Computed values

At the SevenNet-l3i5 (machine-learned potential) level, InBiOTe (P4/nmm) shows an atomic volume of 25 Å³ per atom.
According to DFT (PBEsol), Mn2Cu3 (C2/m) ((001) in-plane biaxial strain of +1%) has an atomic volume of 12 Å³ per atom.
At the DFT (r2SCAN) level, Ti2TaVSi4 (Pmmm) shows an atomic volume of 14 Å³ per atom.
According to PET-OMat-S (machine-learned potential), FePtPdNi (Pmmm) ([001] axis strained uniaxially by -2%) has an atomic volume of 14 Å³ per atom.
According to DFT (PBE), LaAgV2O6 (P4/mmm) (under 4 GPa pressure) has an atomic volume of 11 Å³ per atom.
According to DFT (PBE), CdHg3S4 (P3m1) has an atomic volume of 27 Å³ per atom.
At the DFT (PBEsol) level, HgZnSe2 (P3m1) (+1% biaxial strain in the (0001) plane) shows an atomic volume of 26 Å³ per atom.
At the DFT (PBE) level, BaPbV2Se6 (P-6m2) shows an atomic volume of 25 Å³ per atom.
According to PET-OMAD-S (machine-learned potential), In2GaAlN4 (P3m1) (P3m1-type order, 10% pairs of dissimilar atoms) has an atomic volume of 13 Å³ per atom.
According to DFT (PBE), GeSi8C3 (Cm) ([001] axis strained uniaxially by -1%) has an atomic volume of 16 Å³ per atom.
At the PET-MAD-S 1.6 (machine-learned potential) level, ZrMoN2 (P-3m1) ((11-20) in-plane biaxial strain of +0.5%) shows an atomic volume of 11 Å³ per atom.
According to MACE-MPA-0 (machine-learned potential), Hg2STe (R3m) has an atomic volume of 32 Å³ per atom.
According to GFN1-xTB (tight binding), RuCo3Si8 (Cmmm) has an atomic volume of 14 Å³ per atom.
According to DFT (r2SCAN), AlB2 (P6/mmm) (-3% biaxial strain in the (0001) plane) has an atomic volume of 8 Å³ per atom.
At the DFT (LDA) level, rutile SnO2 (P42/mnm) (+1% biaxial strain in the (110) plane) shows an atomic volume of 12 Å³ per atom. As measured, unstrained SnO2 (P42/mnm) has a volume of 11.97 Å³/atom (diffraction).
According to DFT (PBEsol), Hf2N2O (P21/m) has an atomic volume of 12 Å³ per atom.
According to PET-OMat-S (machine-learned potential), Co2Ni2GeSi3 (Pm) (-1.5% biaxial strain in the (001) plane) has an atomic volume of 12 Å³ per atom.
At the DFT (PBEsol) level, rutile NiF2 (P42/mnm) (+1.6% biaxial strain in the (001) plane) shows an atomic volume of 11 Å³ per atom. Experimentally, unstrained NiF2 (P42/mnm) has a volume of 11.11 Å³/atom (diffraction).
At the SevenNet-0 (machine-learned potential) level, MgZn2S3 (Pmm2) shows an atomic volume of 21 Å³ per atom.
According to DFT (PBE), InAl2N3 (Cmc21) has an atomic volume of 12 Å³ per atom.
At the BLYP level, MgZnO2 (R-3m) shows an atomic volume of 10 Å³ per atom.
At the DFT (PBEsol) level, orthorhombic LaTiO3 ((001) in-plane biaxial strain of +0.75%) shows an atomic volume of 12 Å³ per atom. Experiment gives unstrained LaTiO3 (Pnma) a volume of 12.52 Å³/atom (diffraction).
According to DFT (PBEsol), LiAgO (P4/mmm) has an atomic volume of 12 Å³ per atom.
At the SevenNet-0 (machine-learned potential) level, Ta2CN (P-6m2) shows an atomic volume of 11 Å³ per atom.